formula	space group	case	theory	remark	result	experiment
Rb6TeSe2	Immm	-	DFT (PBEsol)	-	electron effective mass 0.30 m0	-
3R-InAgO2	-	-	AM05	-	calculated Eg (direct) 0.913 eV	smallest direct gap 3.0 eV (3-layer polytype, powder, diffuse reflectance)
AlCuAg2	#156	-	r2SCAN meta-GGA	without LO-TO splitting	highest phonon wavenumber at q = 0 (without LO–TO splitting) 300 cm^-1	-
BiLi6Sb	#59	(2,2) superlattice	DFT (PBEsol)	-	Debye temperature derived from elastic moduli 302.2 K	-